Simulation summary

We ran r2SCAN, for its lowest face on Ti3CN (P3112) and found that its surface energy is 1.99 J/m² and its work function is 3.60 eV.
We ran r²SCAN on TaSi2 (Cmcm) and found that its calculated band gap is 0.00 eV. In the lab, TaSi2 (P6422) shows a band gap of 0 eV (a metal, no gap).